MnFe2Si in Fm-3m
functional: optB88-vdW
lattice parameter a: 5.588 Å
observed: a = 5.671 Å (L2_1)

Nd2Te3 in Pnma
functional: PBE+D3
volume per atom: 31.6 Å³/atom
observed: volume = 31.72 Å³/atom (153 K, diffraction)

cubic CoO in Fm-3m
functional: BEEF-vdW
remark: in its own antiferromagnetic order
net magnetic moment μ: 0.00 Bohr magnetons per atom

Tm2ZnS4 in Pnma
functional: r2SCAN+D4
lattice parameter a: 13.261 Å
lattice parameter b: 7.723 Å
unit-cell parameter c: 6.240 Å
observed: a = 13.308, b = 7.769, c = 6.285 Å (diffraction, on the paper's own axes)